Calculated properties

AgHg2GaTe4 in I-42m, Cd substituting for Hg (CdHg), 1-in-8 replacement
functional: GGA-PBEsol
substitution energy E_sub: -0.45 eV

RuIrCu2Al8 in C222
functional: HSE
DOS within ~0.4 eV of EF: 0.315 states/eV per atom

TiHfTaSe6 in Cm, ultrathin sheet, 1-layer
functional: LDA
remark: doubtful: it includes the strain energy of another functional's geometry
E_form: -1.01 eV atom⁻¹

Ca2Cu4AlGe3 in P-4m2, neutral Ge vacancy (VGe) (5-fold site), supercell size: 30 atoms, reference: pure elements
functional: r2SCAN+SOC
remark: doubtful: it includes the strain energy of another functional's geometry
E_f: 2.23 eV

chalcopyrite copper aluminum telluride
functional: r²SCAN
length of lattice vector a: 6.045 Å
c lattice constant: 12.00 Å
expt.: a = 5.96, c = 11.78 Å (experimental value quoted from Hahn et al.)

Pb3Sn2S2Te3 in Cm, (010) face, 6.5 Å thin film
functional: HISS+SOC
theoretical minimum direct energy gap: 0.744 eV

Ti2Nb2C3 in P-1, neutral Ti-on-Nb antisite, 28-atom cell
functional: r2SCAN+D3(BJ)
DOS within ~0.4 eV of EF: 0.377 states/eV per atom

AgTeO3 in P21/m, Zn substituting for Ag (6-fold site), 1 in 8
functional: HSE
remark: doubtful: it includes the strain energy of another functional's geometry
substitution energy E_sub: -0.35 eV

Co2Pd3Ni in P3m1
functional: PET-OMat-S (machine-learned potential)
E_form: 0.06 eV atom⁻¹

VCrMnSi in F-43m, (110) face, 6.0 Å thin film
functional: GGA-PBEsol
remark: doubtful
total magnetic moment per atom: 0.61 μB per atom

HfTa2Nb2 in R-3m, (10-11) face, 11.7 Å thin film
functional: r²SCAN
work function φ: 3.68 eV

VNi3 in P6_3/mmc
functional: HSEsol
theoretical energy gap: 0.00 eV

PtN2, (001) film, about 12 Å thick, with Sb for the outermost N
functional: r²SCAN
IP: 3.89 eV

TaNb10 in C2/m, (110) face, 9.6 Å thin film
functional: HSE
DOS within ~0.2 eV of EF: 0.801 states/eV per atom

Sn2SiN4 in Imma
functional: GGA-PBEsol
me*: 0.16 mₑ

Lu2Si2O7 in C2/m
functional: DD-r2SCANH
theoretical maximum gap around the Fermi energy: 8.261 eV
theoretical HOMO-LUMO gap: 8.261 eV
expt.: optical gap 7.15 eV (10 K, exciton peak in synchrotron VUV luminescence excitation)

Cd5S2SeTe2 in Cm, (010) face, 8.7 Å thin film
functional: HSE
mean nearest-neighbour distance: 2.569 Å
extent of the slab's atomic coordinates along the surface normal: 7.353 Å
shortest interatomic contact: 2.472 Å

Cd6STe5 in C222, Se substituting for Te (SeTe) (site 1 of 3), 1-in-20 replacement
functional: GGA-PBEsol
substitution energy E_sub: -0.32 eV

ε-titanium monoxide, Li substituting for Ti (LiTi) (3-fold site), 1-in-18 replacement
functional: GGA-PBEsol
substitution energy E_sub: 1.36 eV

NbPdZn2 in P4/mmm, (110) face, 8.1 Å thin film
functional: HSE
remark: doubtful
DOS within ~0.2 eV of EF: 0.524 states/eV per atom

Sc2Ga3AlN6 in C2/m, (100) surface, 13.6 Å film
functional: HSE
electron affinity: 2.52 eV

MgS2C2O6F6 in R-3
functional: SevenNet-l3i5+D3(BJ) (machine-learned potential)
remark: without LO-TO splitting
maximum zone-center phonon frequency (no LO-TO splitting): 1182 cm^-1

ReCr2O6 in P4_2/mnm, (100) face, 9.0 Å thin film
functional: r²SCAN
work function φ: 5.76 eV

Ga3Al2B3P8 in P222, neutral B-on-Al antisite (BAl), supercell size: 32 atoms, reference: pure elements
functional: r²SCAN
E_f: 0.98 eV